DFT results

Hf3Ti2S5Se5 [Cm, #8], -3% biaxial strain in the (010) plane by r2SCAN+D3(BJ) -> longest Se bond length in the first coordination shell 2.670 Å, (010) out-of-plane strain 0.917 %
ordered Al0.5Ga0.5Se [Cm, #8] by PBEsol0 -> computed electronic band gap 2.76 eV
Sc4SeTe2 [R-3m], -0.5% biaxial strain in the (11-20) plane by PBEsol -> (11-20) out-of-plane strain 0.392 %
Hf2SnV2S10 [P-3m1, #164] by r²SCAN -> computed electronic band gap 0.00 eV
CaMg2S3 [C2/m, #12] by HSE06 -> energy per atom referenced to the Immm atomic arrangement -9.354 meV/atom
Sr3Zn [P4/mmm, #123], +3% biaxial strain in the (001) plane by r²SCAN -> unit-cell edge length a 4.122 Å, cell length c 10.17 Å, D_calc 3.154 g/cm^3, average nearest-neighbor distance 3.609 Å, shortest bond length from Zn to its first coordination sphere 3.438 Å, longest Zn bond length in the first coordination shell 3.438 Å
AgCuCoSn [Pmmm, #47], +3% shear strain between [010] and [100] by HSE06 -> computed electronic band gap 0.00 eV
ordered Mg0.75Cd0.25F2 [Cmmm, #65], +3% biaxial strain in the (100) plane, other dimensions held by PBEsol (remark: doubtful) -> orientationally averaged effective hole mass (harmonic average) 1.885 m₀
Ba2CoB2O6 [R-3m] by PBEsol -> formation enthalpy -2.42 eV per atom
Sr2CuGe [R3m] by MACE-MPA-0 (machine-learned potential) (remark: without LO-TO splitting) -> ω_max(Γ) 151 cm-1
titanite-type CaGe2O5 [C2/c], at 4 GPa by MACE-MPA-0 (machine-learned potential) -> volume 11.5 Å³ per atom; vs experiment: CaGe2O5 (P1) at ambient pressure: volume 11.28 Å³/atom (diffraction)
Nb2Mo5 [I4/mmm, #139] by SevenNet-l3i5 (machine-learned potential) -> GH 36.61 GPa, Young's modulus (Voigt–Reuss–Hill average) 104.1 GPa, elastic constant C11 297.4 GPa, elastic constant C12 185.0 GPa, elastic constant C13 182.5 GPa, elastic constant C33 284.6 GPa
CaSn2Bi2 [P63/mmc, #194] by MACE-MPA-0 (machine-learned potential) (remark: without LO-TO splitting) -> ω_max(Γ) 142 cm-1
RaMoF6 [R-3m, #166] by revM06 -> maximum site-projected spin moment 1.763 μ_B
γ-N by evGW@r2SCAN -> computed lowest direct band-gap energy E_dir 15.00 eV; vs experiment: N2 (Pa-3): optical gap 8.5 eV (film, 6 K, VUV absorption)
UV2 [Fd-3m, #227], +3% uniaxial strain along [001] by HISS -> computed electronic band gap 0.00 eV